Task: estimate the the RPA on the volume (on r2SCAN's orbitals) result for Th₂B₂C₃ (Pnnm).
Answer: RPA equilibrium volume 13.56 Å³ per atom

Q: What does the RPA on the volume (on r2SCAN's orbitals) give for Mg₃Si₂O₅(OH)₄ (P31m)?
A: The RPA equilibrium volume is 10.06 Å³ per atom.
Experiment gives it a volume of 9.95 Å³/atom (293 K, diffraction).